BaTiV2O8 [P-3m1] | r2SCAN meta-GGA | average volume per atom 16 Å^3/atom
InSc5 [P-62m] | HSE06 hybrid DFT | near-Fermi-level density of states (DOS, window half-width ≈ 0.2 eV) 1.155 states/eV per atom
γ-GaSe [R3m], +0.8% uniaxial strain along [1-100] | MACE-MPA-0+D3(BJ) (machine-learned potential) | average volume per atom 25 Å^3/atom; vs experimental value: unstrained GaSe (P63/mmc): volume = 24.24 Å³/atom (diffraction)
KO [P-62m] | BEEF-vdW | calculated band gap Eg 2.1 eV
WSnZn2Mg2O8 [C2/m] | HSE12 (remark: doubtful) | calculated band gap Eg 1.0 eV
InLa2Ge [P4/mmm] | DFT (PBEsol) | θD^el 228.3 K
GaIn4P2Sb3 [R3m] | DFT (PBEsol) | average volume per atom 30 Å^3/atom
YKF4 [P4/mmm] | evGW0@PBEsol | calculated band gap Eg 10.5 eV
rocksalt ZrN [Fm-3m], -1.6% equibiaxial strain in (111) | DFT (PBEsol) | average volume per atom 12 Å^3/atom; vs experimental value: unstrained ZrN (Fm-3m): volume = 11.99 Å³/atom (diffraction)
SrY2Al9 [R-3m] | DFT (PBEsol) | bulk modulus B0 73 GPa
Ga3AlN2As2 [Cmm2] | r2SCAN meta-GGA | ΔHf -0.3 eV atom⁻¹
AlCdSbSe [R3m], biaxially strained by -3% in the (0001) plane, cell otherwise fixed | r2SCAN meta-GGA | calculated band gap Eg 0.9 eV